Nb5Se4 (I4/m) by r2SCAN -> bulk modulus 122 GPa
Ti₃Ru₂Ir₃Si₂O₂₀ (Cmm2) by r2SCAN+U -> bulk modulus 273 GPa
CuNiF₈ (P2/c) by r2SCAN -> bulk modulus 32 GPa
Ca₆ZrSi₄ (P-43m) by r2SCAN -> bulk modulus 37 GPa
Mg₂CoO₄ (Fd-3m) by r2SCAN -> bulk modulus 163 GPa
CaNb₁₈O₄₅ (C2/m) by r2SCAN -> bulk modulus 170 GPa
Fe3Si (Pm-3n) by r2SCAN -> bulk modulus 178 GPa
MnNi4Be2Ga (P4/mmm) by r2SCAN -> bulk modulus 176 GPa
monoclinic RhBi₂ by r2SCAN+rVV10 -> bulk modulus 98 GPa
ScHf2Ni9 (R-3m) by PBEsol -> bulk modulus 189 GPa
FeGaGe (Fddd) by r2SCAN -> bulk modulus 84 GPa
Ca₂SnI₃ (P3m1) by r2SCAN+rVV10 -> bulk modulus 17 GPa
NiAsO₄ (P2₁/c) by r2SCAN+U -> bulk modulus 189 GPa
Lu₂Co₁₅Ru₂ (R-3m) by r2SCAN -> bulk modulus 177 GPa
ScFe2Ge (P63/mmc) by PBEsol -> bulk modulus 100 GPa
AgInSe2 (Pna21) by r2SCAN+rVV10 -> bulk modulus 53 GPa [expt.: AgInSe2 (chalcopyrite, I-42d): bulk modulus = 42 GPa]
YAl₃N₄ (Cm) by r2SCAN -> bulk modulus 168 GPa
orthorhombic BaSi2 (Pnma) by r2SCAN+rVV10 -> bulk modulus 36 GPa [expt.: bulk modulus = 27.9 GPa]
CsSrSi₂NH₆F₂₂ (P1) by r2SCAN -> bulk modulus 16 GPa
ZrFe4Si2 (P42/mnm) by PBEsol -> bulk modulus 199 GPa
LaZnPO (P4/nmm) by r2SCAN -> bulk modulus 80 GPa
NbPS (Immm) by r2SCAN -> bulk modulus 150 GPa
MnNi₂ (Immm) by r2SCAN -> bulk modulus 166 GPa
Li6SbH2I (Fm-3m) by r2SCAN+rVV10 -> bulk modulus 33 GPa